DFT results

formula  symmetry  case  theory  remark  result  experiment
orthorhombic TlInS  Cmcm, no. 63  biaxial ε_∥ = -0.8%, (001) plane  PBEsol  -  DOS within ~0.2 eV of E_F 0.200 states/eV per atom; elastic strain energy 0.915 meV atom⁻¹; ⟨σ_∥⟩ (tension positive) -0.705 GPa  -
Hf2ZrGa3Al6  Fmmm  at 6 GPa  PET-OMat-S (machine-learned potential)  -  mean atomic volume 16.6 Å^3/atom  -
TaCuGa2  P4/mmm  -  PBEsol  -  mean atomic volume 14.4 Å^3/atom  -
rhombohedral NaScS2  R3m, no. 160  with the lattice vectors of NaAlS2  r²SCAN  -  average nearest-neighbor distance 2.573 Å; average nearest-neighbor distance at the 6-coordinate Sc site 2.524 Å  -
monoclinic SnCl3  C2/m, no. 12  -  PET-OMAD-S+D3(BJ) (machine-learned potential)  -  mean atomic volume 31.7 Å^3/atom  -
orthorhombic CdZnO2  Pmn2_1, no. 31  -  PBEsol  doubtful: the gap is so narrow that the bands may be crossed or inverted  computed min. direct gap 0.064 eV  -
monoclinic In4Al3P6Sb  Cm, no. 8  -  PET-OMAD-S (machine-learned potential)  without LO-TO splitting  ω_max(Γ) 422 1/cm  -
monoclinic KRbIn2As2O  Cm, no. 8  -  HSE06  -  mean atomic volume 27.2 Å^3/atom  -
orthorhombic YWO4  Cmmm, no. 65  -  r²SCAN  without LO-TO splitting  ω_max(Γ) 817 1/cm  -
TiIr  Cmmm  +0.75% biaxial strain in the (001) plane  optB86b-vdW  -  DOS within ~0.2 eV of E_F 0.802 states/eV per atom; avg. Fermi velocity v_F 3.528 10⁵ m/s; elastic strain energy 2.102 meV atom⁻¹; ⟨σ_∥⟩ (tension positive) 3.255 GPa  -
tetragonal Ni2PdSn  P4/mmm, no. 123  -  r²SCAN  -  mean atomic volume 13.8 Å^3/atom  -
FeSi-type RuSi  P213  +2.25% biaxial strain in the (001) plane  r²SCAN  doubtful: the gap is so narrow that the bands may be crossed or inverted  computed E_gap 0.11 eV  unstrained RuSi (P213): band gap = 0.26 eV (electrical transport)
rhombohedral BaCa8P6  R-3, no. 148  -  r²SCAN  -  m_e* 0.78 m_e  -
monoclinic Hg3Zn3Se2S2Te2  Cm, no. 8  -  optB88-vdW  -  formation enthalpy -0.44 eV atom⁻¹  -
rhombohedral Ge2SeTe  R3m, no. 160  biaxial ε_∥ = +2%, (0001) plane  HSE06  -  computed E_gap 0.81 eV  -
monoclinic Na2NiZnO4  P2/m, no. 10  -  AM05  -  computed E_gap 0.00 eV  -
rhombohedral Cs3Au3P2  R-3m, no. 166  uniaxially strained by +0.75% along [11-20]  PBEsol  -  elastic strain energy 0.085 meV atom⁻¹; σ (uniaxial, tension positive) 0.117 GPa  -
tetragonal HfAlSe  P4/nmm, no. 129  -  PBEsol  -  softest optical mode frequency at q = 0 (negative if unstable) 81.96 1/cm  -
KSnH  Ama2  -  PBEsol  -  computed min. direct gap 0.372 eV  -
wurtzite InP  P6_3mc, no. 186  uniaxially strained by -0.75% along [1-100]  Vashishta (force field)  -  softest optical mode frequency at q = 0 (negative if unstable) 77.75 1/cm  -
ErRh2PtB  P4/mmm  -  PBEsol  -  net magnetic moment μ 0.58 μB/atom  -
TiIrCu  Cmcm  at 7.5 GPa  PET-OMAD-S (machine-learned potential)  -  mean atomic volume 13.2 Å^3/atom  -
tetragonal Zr3Au2Cd  P4/mmm, no. 123  -  r2SCAN+rVV10+SOC  -  mean atomic volume 19.8 Å^3/atom  -
PdCuAsS  P4/nmm  -  PBEsol  -  formation enthalpy -0.09 eV atom⁻¹  -
cubic MnIrCo4  F-43m, no. 216  -  r²SCAN  -  softest optical mode frequency at q = 0 (negative if unstable) 115.2 1/cm  -
rhombohedral CdSiCl6  R-3, no. 148  -  PBEsol  -  softest optical mode frequency at q = 0 (negative if unstable) 68.35 1/cm; average ε_∞ 4.112; orientationally averaged refractive index in the long-wavelength limit 2.028; optical birefringence (extraordinary minus ordinary) 0.061  -
orthorhombic ZrPt2  Immm, no. 71  with the lattice vectors of NbPt2  r²SCAN  without LO-TO splitting  ω_max(Γ) 209 1/cm  -
cubic Sc2CuSn  F-43m, no. 216  -  r²SCAN  -  DOS within ~0.2 eV of E_F 1.713 states/eV per atom; avg. Fermi velocity v_F 1.688 10⁵ m/s  -
trigonal ScAlN2  P3m1, no. 156  uniaxially strained by -1.5% along [11-20]  evGW@r2SCAN  -  computed E_gap 4.84 eV  -
LaLiO2  R-3m  -  MACE-MPA-0 (machine-learned potential)  -  softest optical mode frequency at q = 0 (negative if unstable) 174.0 1/cm  -
tetragonal Ru2Rh4In5Ga  I4mm, no. 107  +3% uniaxial deformation along [110], cell otherwise fixed  HSE06  -  computed E_gap 0.00 eV  -
tetragonal CaYPt2  P4/mmm, no. 123  -  PET-OMat-S (machine-learned potential)  without LO-TO splitting  ω_max(Γ) 222 1/cm  -